MgY$_{3}$Ga$_{2}$ (#123) was studied in GGA-PBEsol, where its density of states within about 0.4 eV of the Fermi level equals 0.671 states/eV per atom.

Within r²SCAN, Cu$_{2}$Te$_{2}$S (#12) (at the lattice parameters of Ag$_{2}$Te$_{2}$S) (remark: doubtful: a control may not isolate what it is meant to, or may not be quite as described; without LO-TO splitting) is found to have a top optical phonon of 234 cm⁻¹.

CaWS4 (I41/a) was studied in DD-RSH-CAM, where its computed band gap equals 2.0 eV.

KRbLaSbSe$_{4}$ (#10) was studied in HSE, where its computed smallest direct gap equals 2.035 eV.

Within WC, Al4PAs3 (Amm2) (at 4 GPa) is found to have a volume of 21 Å³ per atom.

Within LDA, CuAl (#59) is found to have a volume of 13 Å³ per atom. In experiments on CuAl (C2/m), the volume is 14.03 Å³/atom (diffraction).

BaBiO$_{2}$I (#107) was studied in r²SCAN, where its mean electron mass equals 0.62 electron masses.

ZrVSn (P4/nmm) was studied in OFR2, where its density of states within about 0.2 eV of the Fermi level equals 0.526 states/eV per atom.